DFT results

Q: What does CHGNet 0.3.0 (machine-learned potential) give for 8H-SiC (P63mc) (-0.8% biaxial strain in the (11-20) plane)?
A: The volume is 10.4 Å³/atom.
When unstrained SiC (8-layer polytype, P63mc) is measured, the volume is 10.34 Å³/atom (diffraction).

Q: What does SG4 give for PtRaCl6 (R-3m, No. 166) (under biaxial strain of +0.75% in the (0001) plane)?
A: The volume is 26.7 Å³/atom.

Q: What does DFT (r2SCAN) give for Nb2WRu4Co (C2/m)?
A: The volume is 14.5 Å³/atom.

Task: estimate the PET-OMat-S (machine-learned potential) result for AlFe4Co8Si3 (Pm-3m, No. 221).
Answer: volume 11.2 Å³/atom

Q: What does EAM (force field) give for W8Cu (I4/mmm, No. 139)?
A: The volume is 15.6 Å³/atom.

Q: What does CHGNet 0.3.0 (machine-learned potential) give for LaIrPd (Imma)?
A: The volume is 19.8 Å³/atom.

Task: estimate the DFT-PBEsol result for Sn2PbZnO6 (R3, No. 146).
Answer: volume 12.6 Å³/atom

Task: estimate the SCAN result for FeMg2H6 (Fm-3m, No. 225).
Answer: volume 7.1 Å³/atom
In experiments on it, the volume is 7.38 Å³/atom (diffraction).